When VRbCl$_{3}$ in P6$_{3}$/mmc is calculated with DFT (LDA) (remark: not the ground state), the lowest optical phonon frequency at Γ (imaginary shown as negative) is 52.43 1/cm. When NbSe$_{2}$IBr in P$\bar{1}$ is calculated with rev-vdW-DF2, the lowest optical phonon frequency at Γ (imaginary shown as negative) is 55.00 1/cm. When AlGaNAs in R3m is calculated with DFT-PBEsol, the lowest optical phonon frequency at Γ (imaginary shown as negative) is 51.59 1/cm. When In5NP3As in R3m is calculated with MACE-MPA-0 (machine-learned potential), the lowest optical phonon frequency at Γ (imaginary shown as negative) is 34.56 1/cm. We ran DFT-r2SCAN on stannite copper manganese tin sulfide in I$\bar{4}$2m and found that its lowest optical phonon frequency at Γ (imaginary shown as negative) is 71.35 1/cm. We ran DFT-PBEsol on Al$_{5}$P$_{3}$NSb in R3m and found that its lowest optical phonon frequency at Γ (imaginary shown as negative) is 44.52 1/cm. We ran DFT-PBEsol on BaSe3 in P-421m and found that its lowest optical phonon frequency at Γ (imaginary shown as negative) is 59.25 1/cm, its κ$_{l}$,avg (300 K) is 1.142 W m⁻¹ K⁻¹, its κ$_{lat}$ ⊥ c at room temperature is 1.137 W m⁻¹ K⁻¹, its c-axis lattice thermal conductivity at room temperature is 1.151 W m⁻¹ K⁻¹ and its isotopically pure lattice thermal conductivity κ$_{pure}$ at room temperature, averaged over x, y and z is 1.149 W m⁻¹ K⁻¹. When it is measured, the thermal conductivity is 1.07 W/(m K) (polycrystal, 295 K, total thermal conductivity of a semiconductor). When NaCsO$_{2}$Cl in Cm is calculated with DFT-PBEsol, the lowest optical phonon frequency at Γ (imaginary shown as negative) is 62.07 1/cm. We ran DFT-r2SCAN on Ru$_{3}$ZrC in Pm$\bar{3}$m and found that its lowest optical phonon frequency at Γ (imaginary shown as negative) is 156.5 1/cm, its electron-phonon coupling strength λ is 0.194 and its electron mean free path (EMFP) at room temperature is 19.64 nm. We ran DFT-PBEsol on Cd3PFI2 in Pm and found that its lowest optical phonon frequency at Γ (imaginary shown as negative) is 17.66 1/cm. We ran PET-OMAD-S (machine-learned potential) on NbTaZr$_{2}$O$_{8}$F$_{2}$ in P2 (biaxial ε$_{∥}$ = +1.5%, (001) plane) and found that its lowest optical phonon frequency at Γ (imaginary shown as negative) is 97.04 1/cm. We ran DFT-PBEsol on W$_{2}$NbZrC$_{2}$ in Pm and found that its lowest optical phonon frequency at Γ (imaginary shown as negative) is 122.4 1/cm, its electron-phonon coupling strength λ is 0.380 and its electron mean free path (EMFP) at room temperature is 7.146 nm. When ZnCaOSe in P6$_{3}$mc is calculated with DFT-r2SCAN, the lowest optical phonon frequency at Γ (imaginary shown as negative) is 56.04 1/cm. When AlGeTe$_{2}$ in R$\bar{3}$m is calculated with DFT-PBEsol, the lowest optical phonon frequency at Γ (imaginary shown as negative) is 78.94 1/cm. We ran DFT-PBEsol on HZnOF in Pnma (+4.5% shear strain between [100] and [010]) and found that its lowest optical phonon frequency at Γ (imaginary shown as negative) is 61.50 1/cm. We ran PBEsol+D3(BJ)-ATM on RbCsTe in P4/nmm (biaxial ε$_{∥}$ = +3%, (001) plane) and found that its lowest optical phonon frequency at Γ (imaginary shown as negative) is 41.25 1/cm, its average electronic part of the relative permittivity is 3.643, its orientationally averaged refractive index in the long-wavelength limit is 1.909 and its linear birefringence (e-ray index minus o-ray index) is -0.011. When GaPd$_{5}$Se in P4/mmm is calculated with DFT-PBEsol, the lowest optical phonon frequency at Γ (imaginary shown as negative) is 86.05 1/cm. We ran PET-MAD-S 1.6 (machine-learned potential) on In$_{4}$Cu$_{2}$SbPTe$_{4}$ in C222 and found that its lowest optical phonon frequency at Γ (imaginary shown as negative) is 45.27 1/cm. We ran DFT-PBEsol on Mo$_{6}$Ta$_{4}$TiZr in C2/m (external pressure of 5 GPa) and found that its lowest optical phonon frequency at Γ (imaginary shown as negative) is 111.7 1/cm. When Zr6AuP2 in P-62m is calculated with DFT-PBEsol, the lowest optical phonon frequency at Γ (imaginary shown as negative) is 91.11 1/cm, the phonon-limited basal-plane resistivity at room temperature is 90.09 uOhm cm, the c-axis electron-phonon resistivity at room temperature is 32.01 uOhm cm, the electron-phonon coupling strength λ is 0.489 and the electron mean free path (EMFP) at room temperature is 3.343 nm. We ran PET-OMAD-S (machine-learned potential) on KNa2YCl6 in R3 and found that its lowest optical phonon frequency at Γ (imaginary shown as negative) is 61.27 1/cm. We ran PBEsol+D3 on seleninyl fluoride (SeOF$_{2}$) in P2$_{1}$/m (remark: doubtful: it relaxed to a cell whose proportions differ from the given one's by over 8%) and found that its lowest optical phonon frequency at Γ (imaginary shown as negative) is 88.49 1/cm. We ran DFT-PBEsol on Zn$_{2}$Cd$_{4}$Se$_{2}$Te$_{3}$S in P1 (+2% equibiaxial strain in (100), other strain components zero) and found that its lowest optical phonon frequency at Γ (imaginary shown as negative) is 36.43 1/cm. We ran PET-OMat-S (machine-learned potential) on La4Au3Zn in P4/mmm (at 8 GPa) and found that its lowest optical phonon frequency at Γ (imaginary shown as negative) is 37.80 1/cm.